Calculated properties

Formula, Symmetry, System, Functional, Remark, Result, measured
Mo3S4Se2, P3m1, -, PBEsol+DMFT, -, calculated Eg 0.0 eV, -
Ga2 S2 Se1, "I4₁md, tetragonal", -, HSE06, -, calculated minimum direct energy gap 3.478 eV, -
O8 Sn2 Ti1 V1, "Immm, orthorhombic", -, mBEEF, doubtful: the cell and its end members may not have kept one structure, excess enthalpy over a mechanical mixture of Cmmm VSnO₄ and Cmmm TiSnO₄ 5.358 meV/atom, -
ordered Sc₀.₄In₀.₂Al₀.₄N, "R3̄m, rhombohedral", -3.6% biaxial strain in the (0001) plane, WC, -, calculated Eg 0.5 eV, -
Ag2 Ba1 O2, "I4₁/amd, tetragonal", -, HSE06, -, lowest ω_opt(Γ) (< 0 if imaginary) -31.17 1/cm, -
Ag1 Cu1 Sn1 Te4 Zn1, "I4̄, tetragonal", -, PET-MAD-S 1.6 (machine-learned potential), -, Hill shear modulus 17.17 GPa; Young's modulus (Voigt–Reuss–Hill average) 45.75 GPa; elastic stiffness constant C11 58.62 GPa; elastic stiffness constant C12 39.15 GPa; elastic stiffness constant C13 38.23 GPa; elastic stiffness constant C33 59.68 GPa, -
As1 Rh1 Te1, "P2₁3, cubic", -, r2SCAN, doubtful, mean high-frequency relative permittivity 21.91; long-wavelength refractive index n∞ averaged over polarisation directions 4.681, -
Al6 Co1 Ir2 Ti3, "Cmmm, orthorhombic", at 20 GPa, r2SCAN, without LO-TO splitting, top zone-centre optical mode 435 1/cm, -
RbLuO2, P63/mmc, -, HSE06, -, calculated Eg 5.2 eV, -
MgBeZn2O4, I-42m, -, SevenNet-l3i5 (machine-learned potential), -, elastic stiffness constant C44 86.21 GPa; Hill-averaged Poisson ratio 0.327; polycrystalline longitudinal sound velocity 6.997 km/s; transverse sound velocity vt of the polycrystalline aggregate 3.545 km/s; θD from the mean sound velocity 536.0 K, -
ordered Ba₀.₅Sr₀.₅Ca₂P₂, "C2/m, monoclinic", -, mBEEF, -, ΔEf -1.3 eV per atom, -
Br1 Cs1 H2 Sn1, "Cm, monoclinic", -, PBEsol+D3, -, V/N 27 A^3/atom, -
Rh2 Ti1 Zn1, "Pmmm, orthorhombic", -, optB86b-vdW, -, density of states within about 0.2 eV of the Fermi energy 0.298 states/eV per atom; mean magnitude of the group velocity on the Fermi surface 2.409 10⁵ m/s, -
rock-salt YSe, Fm-3m, -, HSE06, -, V/N 24 A^3/atom, volume 23.76 Å³/atom (diffraction)
Br1 H2 I3 Tl2, "Fmm2, orthorhombic", -, TPSS, -, excess enthalpy over a mechanical mixture of I4/mcm TlHBr₂ and I4/mcm TlHI₂ 0.328 meV/atom, -
half-Heusler YPdSb, "F4̄3m, cubic", -, PBEsol, -, V/N 23 A^3/atom, -